Simulation summary

With HSE06, we obtain for spinel Ga2ZnO4 (remark: the highest polar mode's) a Γ-point TO mode frequency of 556 cm⁻¹. Calculations on Tl2TeBr6 [P4/mnc] with revPBE+D3 (remark: D3 may have made this false) yield a formation energy per atom of -0.71 eV per atom. With SCAN, we obtain for tetragonal CsAuI3 perovskite [I4/mmm] a length of lattice vector a of 8.287 angstrom and a lattice constant c of 12.149 angstrom. In experiments on it, a = 8.284, c = 12.092 Å (297 K, diffraction). With r2SCAN, we obtain for Hg3Se2Br2 [C2/m] a length of lattice vector a of 17.921 angstrom and a lattice constant c of 9.902 angstrom. When it is measured, a = 17.529, b = 9.408, c = 9.775 Å (on the paper's own axes). Calculations on NaCl-type TbN with LDA yield a shear modulus (isotropic average) of 135 GPa, an effective isotropic Young modulus Y of 325 GPa, a Poisson coefficient ν in the isotropic approximation of 0.206, an elastic stiffness c11 of 394 GPa, an elastic stiffness c12 of 80.1 GPa and an elastic stiffness c13 of 80.1 GPa. Calculations on tetragonal BiOBr [P4/nmm] with r²SCANh (remark: the highest polar mode's) yield a Γ-point TO mode frequency of 487 cm⁻¹. Calculations on cubic Sc2O3 with PBE+D3 yield a shear modulus (isotropic average) of 81.4 GPa, an effective isotropic Young modulus Y of 211 GPa, a Poisson coefficient ν in the isotropic approximation of 0.298, an elastic stiffness c11 of 273 GPa, an elastic stiffness c12 of 125 GPa and an elastic stiffness c13 of 125 GPa. Experimentally, it has a shear modulus of 90.52 GPa (sonic resonance), a Young's modulus of 228 GPa (polycrystal, 99.8% dense, ultrasonic pulse-echo) and a Poisson's ratio of 0.288 (polycrystal, 99.8% dense, ultrasonic pulse-echo). Calculations on rock-salt NiO with vdW-DF-cx yield a shear modulus (isotropic average) of 77.5 GPa, an effective isotropic Young modulus Y of 208 GPa, a Poisson coefficient ν in the isotropic approximation of 0.339, an elastic stiffness c11 of 388 GPa, an elastic stiffness c12 of 129 GPa and an elastic stiffness c13 of 129 GPa. Experimentally, NiO (Fm-3m) has a shear modulus of 90.8 GPa (at 298 K, from the elastic constants), a Young's modulus of 231.9 GPa (single crystal, 298 K), a Poisson's ratio of 0.28 (single crystal, 298 K), a C11 of 271 GPa (298 K, ultrasonic) and a C12 of 125 GPa.